C5H11NO5 [Cc], under 4 GPa
functional: rVV10
calculated energy band gap: 4.71 eV

CaScAu [P-62m]
functional: HSE06
calculated energy band gap: 0.00 eV

In2Cu2BiSb [P-4m2], under 1 GPa
functional: MS-B86bl
calculated energy band gap: 0.00 eV

AgGaP2Se6 [P-31c], (0001) plane strained biaxially by -0.5%
functional: mBJ
calculated energy band gap: 1.36 eV
measured: unstrained AgGaP2Se6 (α, orthorhombic, Pbca): band gap 2.6 eV

NaScAg2Cl6 [R3], under 1.5 GPa
functional: HSE06
calculated energy band gap: 4.53 eV

TiNbZn4 [F-43m]
functional: HSE06
calculated energy band gap: 0.00 eV

MnNiSn [P6_3/mmc], fixed MnNiGe cell
functional: PBEsol+DMFT
calculated energy band gap: 0.00 eV

BeCuGaSe3 [P1], Cm ordering, 71% unlike pairs
functional: M08-HX
calculated energy band gap: 4.60 eV

wurtzite ZnTe [P63mc], -0.8% biaxial strain in the (10-10) plane
functional: DD-r2SCANH
calculated energy band gap: 2.43 eV
measured: ZnTe (P63mc): band gap 2.3 eV (nanostructure, micro-photoluminescence of single nanowires at room temperature)

CSe2 [Cmce], at 0.5 GPa
functional: evGW0@r2SCAN
calculated energy band gap: 4.48 eV

SrMgSn2Se4 [P2/m]
functional: mBEEF
calculated energy band gap: 0.66 eV

Ca4Sn3O10 [I4/mmm]
functional: SCAN0
calculated energy band gap: 5.05 eV

BaCu2O4 [I4_1/a]
functional: HSE06
calculated energy band gap: 2.16 eV

In2B2PAs3 [Cm], (010)-plane biaxial strain: +1.5%, cell clamped out of plane
functional: HSE03
calculated energy band gap: 0.27 eV

C22H12Se4 [P-1]
functional: LDA
calculated energy band gap: 1.39 eV

PbBi2Te2Se2 [P2/m], +3% uniaxial strain along [100], other dimensions held
functional: N12-SX
calculated energy band gap: 0.86 eV